DFT (PBEsol) gives cubic strontium titanium trioxide (space group Pm-3m) (+2% biaxial strain parallel to (001)) an energy relative to the unstrained structure of 10.66 meV atom⁻¹ and an average in-plane normal stress (+ tensile, − compressive) of 7.101 GPa.
HSE06@PBE predicts that a sheet of GeBiSbSe4 has a CBM depth below vacuum of 4.63 eV.
PBE+D3(BJ) gives PtMo2TiS8 (space group P3m1) (-1% biaxial strain parallel to (0001)) a theoretical Eg of 0.00 eV.
Experiment gives ZnTe (P63mc) a band gap of 2.3 eV (nanostructure, micro-photoluminescence of single nanowires at room temperature). PBE+D3(BJ) predicts that wurtzite zinc telluride has a theoretical smallest direct gap of 1.363 eV.
DFT (PBE) predicts that Ho3Co11B4 (space group P6/mmm) has an atomic volume of 11.8 Å³ per atom.
PET-OMat-S+D3(BJ) (machine-learned potential) predicts that NbTaLi2O6 (space group R3) (+1.6% uniaxial deformation along [0001], cell otherwise fixed) has an energy relative to the unstrained structure of 2.082 meV atom⁻¹ and a σ (uniaxial, tension positive) of 3.869 GPa.
PET-OMAD-S (machine-learned potential) gives Sn2CuAu (space group C2/m) an E_f of -0.14 eV/atom.
Stillinger-Weber (force field) predicts that ordered Cd0.25Hg0.75S (space group P3m1) (remark: without LO-TO splitting) has a maximum zone-center phonon frequency (no LO-TO splitting) of 368 cm-1.